Calculated properties

| compound | space group | system | functional | cell volume per atom [Å³/atom] | measured |
|---|---|---|---|---|---|
| YCu3I6 | No. 163 | - | DFT (r2SCAN) | 41.6 | - |
| Mg3Au15Zn7In3 | R3 | - | DFT (r2SCAN) | 17.1 | - |
| Ba24LaO25 | No. 166 | - | DFT (r2SCAN) | 21.1 | - |
| Y7Th2C3N3F6 | Cm | - | DFT (r2SCAN) | 15.2 | - |
| Lu2Zn6Th2O6S7 | No. 156 | - | DFT (r2SCAN) | 17.8 | - |
| Ta2WMo2O14 | Pmn21 | - | r²SCAN+rVV10 | 13.9 | - |
| ZrCuSiAs-type LaZnAsO | No. 129 | - | DFT (r2SCAN) | 19.0 | - |
| CuMg4Zn12Be2AlTe20 | I-4 | - | DFT (r2SCAN) | 28.9 | - |
| Sc6Ni15Si7 | R3m | - | DFT (r2SCAN) | 13.0 | - |
| YFeGe2 | No. 11 | - | DFT (r2SCAN) | 18.3 | - |
| BaNd2In2O7 | No. 136 | - | hybrid DFT (HSE06) | 14.9 | - |
| Zr36CoAl17C18 | Amm2 | - | DFT (r2SCAN) | 17.3 | - |
| VMoC | P31m | - | DFT (r2SCAN) | 11.6 | - |
| Cu2SiS3 | No. 44 | no spin | DFT (r2SCAN) | 17.4 | - |
| Ca2Pd5Ga4 | No. 69 | - | DFT (r2SCAN) | 18.8 | - |
| Cu2MgSiO4 | No. 31 | - | DFT (r2SCAN) | 11.2 | - |
| Cu2Nb2Se3S | No. 19 | - | r²SCAN+rVV10 | 18.0 | - |
| vanadium diantimonide | No. 58 | no spin | DFT (r2SCAN) | 22.5 | VSb2 (I4/mcm): volume = 20.18 Å³/atom (293 K, diffraction) |
| PbY8In7O24 | No. 2 | - | r²SCANh | 13.1 | - |
| GeSb4Te4 | P-3m1 | - | r²SCAN+D4 | 31.1 | - |
| Mg14GeTe16 | No. 35 | - | r²SCAN+rVV10 | 33.6 | - |
| barium hexagallate | No. 186 | - | DFT (r2SCAN) | 10.5 | - |
| Th3AsN3 | No. 136 | - | DFT (r2SCAN) | 20.8 | - |
| Pd3Pb3Bi4 | No. 71 | no spin | r²SCAN+rVV10 | 26.4 | - |
| ScIrO4 | No. 14 | - | DFT (r2SCAN) | 11.2 | - |
| Zr2N2Te | No. 71 | - | DFT (r2SCAN) | 19.7 | - |
| niobium tin carbide | No. 164 | - | DFT (r2SCAN) | 17.1 | - |
| Sc4C3 | No. 166 | - | r²SCAN+rVV10 | 14.4 | - |
| In2SiF6 | No. 225 | - | DFT (r2SCAN) | 16.7 | - |
| Ba10La2Cu3O6N6 | C2/m | - | DFT (r2SCAN) | 20.6 | - |
| Al2Ge2O7 | No. 14 | - | DFT (r2SCAN) | 11.2 | Al2Ge2O7 (C2/c): volume = 11.39 Å³/atom (diffraction) |
| In6Al6SbAs11 | No. 17 | - | r²SCAN+rVV10 | 25.7 | - |